Computed values

[DFT (r2SCAN)] GaAl2N3 (P31m), (10-10)-oriented surface, 9.4 Å film: computed band-gap energy = 3.05 eV; vs measured: GaAl2N3 (alloy, P63mc): band gap = 4.87 eV (film, optical transmittance and reflectance)
[hybrid DFT (HSE06)] Sc5Si3 (P63/mcm), Lu(Sc) (15-fold site), 1 in 30: density of electronic states g(E) within roughly 0.4 eV on either side of the Fermi level = 0.429 states/eV per atom
[DFT (PBEsol)] Co3Ni2 (R-3m), (11-20)-oriented surface, 4.9 Å film: average nearest-neighbor distance = 2.361 Å, extent of the slab's atomic coordinates along the surface normal = 3.491 Å, shortest interatomic distance = 2.354 Å
[DFT (r2SCAN)] Hf2Zr3C2N3 (Cm), V(Zr)^{0} (next to 3 C and 3 N), 30-atom cell, from the pure elements: ΔEf = 5.38 eV
[HISS] Fe7Pt3Ni2 (P2/m), V(Ni)^{0}, 24-atom cell (remark: doubtful: the cells may be in different spin or electronic states, so their differences needn't come from the stated change): density of electronic states g(E) within roughly 0.4 eV on either side of the Fermi level = 0.229 states/eV per atom, DOS spin polarization near EF = -34.28 %, total spin magnetic moment of the cell = 49.26 μB, maximum site-projected spin moment = 3.421 μB
[DFT (r2SCAN)] Ni2ZrGe2 (P4/nmm), (100) surface, 5.7 Å film: work function φ = 4.31 eV
[DFT (r2SCAN)] V2Pt9Ag (P4/mmm), Au substituting for Pt (site 1 of 4), 1 in 18: density of electronic states g(E) within roughly 0.4 eV on either side of the Fermi level = 0.819 states/eV per atom, DOS spin polarization near EF = 29.25 %, maximum site-projected spin moment = 1.365 μB
[DFT-LDA] Sc2Cu3 (I4/mmm): average volume per atom = 14.9 A^3/atom
[DFT (r2SCAN)] Ge3PO4F3 (P1), neutral F interstitial, 33-atom cell, from the pure elements: ΔEf = -2.02 eV
[DFT (r2SCAN)] Ti2NbCo2Al3 (Pmm2), Nb(Al)^{0} (next to 4 Al, 2 Nb and 6 Ti), 32-atom cell: mean outward relaxation of the nearest neighbours around the defect = -0.002 Å, maximum host-atom displacement Δr_max = 0.077 Å
[hybrid DFT (HSE06)] CdGa2HfO6 (P-3m1), (10-10) surface, 8.9 Å film: surface energy per unit area = 0.60 J m-2
[r²SCAN+SOC] Ta2Te2Se, V(Se)^{0} in a sheet, 30-atom cell, from the pure elements (remark: doubtful: it includes the strain energy of another functional's geometry): ΔEf = 3.23 eV